Crystal; Space group; System; expt.; Method; Heat of formation [eV per atom]
YPt2Ge2; Fmmm, No. 69; no spin; -; r²SCAN; -0.89
Gd3Ta2N6; I4/mmm; -; -; r²SCAN; -1.57
Mn2Al2Si; P4/nmm; -; -; r²SCAN; -0.28
Rb2InBr5; I4mm; -; -; HSEsol; -1.44
Ca3Pb3Ir2O12; P1; -; -; r²SCAN; -1.73
AuSiP; P213; -; -; r²SCAN; 0.00
U2RhBi2; Pn-3m, No. 224; -; -; r2SCAN+D4; -0.40
ErPdB4; I4/mmm, No. 139; -; -; r²SCAN; -0.57
tetragonal spinel CaMn2O4; -; -; -; r2SCAN+U; -2.39
TlHg4F5; Cm, No. 8; -; -; PBE; -1.27
LiMnCl4; P21212, No. 18; -; -; r2SCAN+U; -1.51
Ca3ZnCoO6; R-3c; -; -; r2SCAN+U; -2.42
SrPb3Mn4O4(BO3)4; Pm; -; -; r2SCAN+U; -2.28
Ca2BrCl3; P42nm, No. 102; -; -; r2SCAN+rVV10; -2.62
K3ReH6; Fm-3m; -; -; r2SCAN+rVV10; -0.14
MgCr2SiO6; P-1, No. 2; -; -; r2SCAN+U; -2.69
MAX-phase niobium gallium carbide; -; -; -; r²SCAN; -0.60
Ni2BeGaGe; P3m1, No. 156; -; -; r²SCAN; -0.33
rhombohedral potassium niobate; -; -; KNbO3 (orthorhombic perovskite, Amm2): formation enthalpy = -1336 kJ/mol (powder, 298 K, oxide melt solution calorimetry with thermochemical cycle); r²SCAN; -2.79
Hf2MoHg; Fm-3m, No. 225; no spin; -; r²SCAN; -0.04
wolframite-type scandium niobate; -; -; -; PBE; -3.07
Fe3CoSi2; P-3m1, No. 164; -; -; r²SCAN; -0.27
KAg3Te2; P-3m1, No. 164; -; -; HSEsol; -0.38
CsFeO2; Ima2, No. 46; -; -; r2SCAN+rVV10; -1.83
CsCr3O8; P-3m1, No. 164; -; -; r²SCAN; -2.07
cesium oxide; Pnnm, No. 58; -; Cs2O (hexagonal, R-3m): formation enthalpy = -346 kJ/mol, or -1.195 eV/atom (298 K); r²SCAN; -1.06
LaF4; P-6, No. 174; -; -; r²SCAN; -3.55
strontium sulfate; I41/a, No. 88; -; SrSO4 (Pnma): formation enthalpy = -1449.8 kJ/mol, or -2.5044 eV/atom (298 K, precipitated); HSE06; -2.28
KMn4NCl6; P3, No. 143; -; -; r2SCAN+U; -1.44
CoNi3Ge3Sb; Pm, No. 6; -; -; r²SCAN; -0.17
MgNi11; P-3m1, No. 164; -; -; r²SCAN; 0.00
chromium triiodide; R-3, No. 148; -; formation enthalpy = -0.531 eV/atom (trigonal); r2SCAN+rVV10; -0.65